crystal; symmetry; system; functional; remark; magnetic moment per atom [μB/atom]; measured
Co1 Fe2 Mn1; P2/m; (001) biaxial strain, ε = +1%; DFT (r2SCAN); -; 2.6; -
Al1 Co4 O8 Si1; F-43m; +1.2% uniaxial strain parallel to [111]; DFT-PBE; -; 0.9; -
Au1 Ni2; Immm; -; r2SCAN+rVV10; -; 0.4; -
MnFe2; P-3m1; +0.75% biaxial strain in the (10-10) plane; revTPSS; -; 1.8; -
Fe1 Mn1 Pd9 Pt1; P3m1; -; DFT-PBE; -; 0.8; -
Ba3 Mn2 N6 Sr3; P-6; under biaxial strain of +4.5% in the (0001) plane, other dimensions fixed; revPBE; -; 0.1; -
Pt1 Se6 Sn1 V1; P3m1; -; DFT (r2SCAN); -; 0.1; -
Fe3 La1 Si2; P6/mmm; under biaxial strain of +2.4% in the (0001) plane, other dimensions fixed; rSCAN; -; 0.0; -
Fe1 Ni3; Pmmn; -; DFT-PBE; -; 1.2; Fe1 Ni3 (Pm-3m): saturation moment per atom = 1.183 μB (magnetic induction)
TlNiAsO4; C2/c; -; DFT (r2SCAN); -; 0.0; -
Ag2 Ge1 Ni1 O4; Pmm2; (001) biaxial strain, ε = +1%; vdW-DF2; -; 0.1; -
VGa3; Pm-3n; at 10 GPa; WC; not the ground state; 0.1; -
Co3 Cu4 Ti1; P3m1; -; DFT-PBEsol; -; 0.6; -
CsMnCl3; R-3m; -1.5% uniaxial strain along [1-100]; DFT-PBE; not the ground state; 1.0; -
CdCoF4; Cmmm; spins alternating (001) planes; DFT-PBEsol; -; 0.0; -
Bi2 Fe1 La1 O6; R3; under an applied pressure of 15 GPa; DFT (r2SCAN); -; 0.5; -
Cs1 O6 Re2; Fd-3m; -; TPSS; -; 0.3; -
Cu1 F1 I2 V1; C2/m; -; WC; -; 0.0; -
cubic SrRuO3; -; -; DFT (r2SCAN); -; 0.4; SrRuO3 (orthorhombic): saturation moment per atom = 0.28 μB (low temperature)
Ag1 Co1 O6 Sn2; C222; -; PBE+U; -; 0.0; -
Fe2 Mn1 Ni5 Pt4; Pmm2; (100) biaxial strain, ε = -1%; DFT (LDA); -; 1.1; -
Cd3 Mn1 Te4; Pmm2; -; hybrid DFT (HSE06); -; 0.0; -
Se2 Te1 V2; R3m; -; rev-vdW-DF2; -; 0.8; -
Ag3 Cr1 Ni3 O8; R-3m; -; PBE+U; -; 0.3; -
Al2 Co1 Ir1; P4/mmm; +2% uniaxial strain parallel to [110]; DFT-PBE; -; 0.1; -
B4 Cu11 Gd3; P6/mmm; -; PBE+U; -; 1.3; -
Cr1 Cu1 F10 Sr2; P-1; -; PBE+U; -; 0.2; -
Al2 V1; I4/mmm; -; DFT-PBE; not the ground state; 0.2; -
CrTaSe4; -; sheet; DFT-PBEsol; -; 0.4; -
Sc2TiBiO6; R3; +2.4% biaxial strain in the (11-20) plane; DFT-PBE; -; 0.1; -
F4 In2 Ni1; I4/mmm; -; hybrid DFT (HSE06); not the ground state; 0.3; -
Li2 Ni3 O8 Sb1; R-3m; -; DFT-PBEsol; -; 0.2; -